Computed values

1. bismuth platinum selenide BiPtSe in P2_13: r2SCAN+rVV10 cell volume per atom 22.6 Å³ per atom
2. tungsten oxide W10O29 in P2/m: r2SCAN+U+rVV10 cell volume per atom 13.8 Å³ per atom; vs measured: volume 13.67 Å³/atom (diffraction)
3. niobium nickel telluride Nb2NiTe4 in P-3m1: r2SCAN+rVV10 cell volume per atom 23.2 Å³ per atom
4. strontium tin oxide SrSnO3 in P6_3/mmc: r²SCAN cell volume per atom 15.4 Å³ per atom; vs measured: SrSnO3 (Pnma): volume 13.13 Å³/atom (diffraction)
5. silver tin selenide Ag4SnSe5 in P-1: r2SCAN+rVV10 cell volume per atom 24.1 Å³ per atom
6. Pd3Ge in I4/mcm: r²SCAN cell volume per atom 14.9 Å³ per atom
7. Sc5SbTe4 in I4/m: r²SCAN cell volume per atom 25.5 Å³ per atom
8. bismuth copper chromium oxide Bi7Cu16CrO32 in C2: r2SCAN+U cell volume per atom 11.4 Å³ per atom
9. intermetallic Os3PtAl4 in Pmmm: r²SCAN cell volume per atom 13.6 Å³ per atom
10. titanium zinc nitride Ti4ZnN2 in R-3m: r²SCAN cell volume per atom 12.7 Å³ per atom
11. Ba2LaBiO6 in P21/c: HSE cell volume per atom 16.9 Å³ per atom
12. Bi7GaV24O72 in C2, no spin: r²SCAN cell volume per atom 14.9 Å³ per atom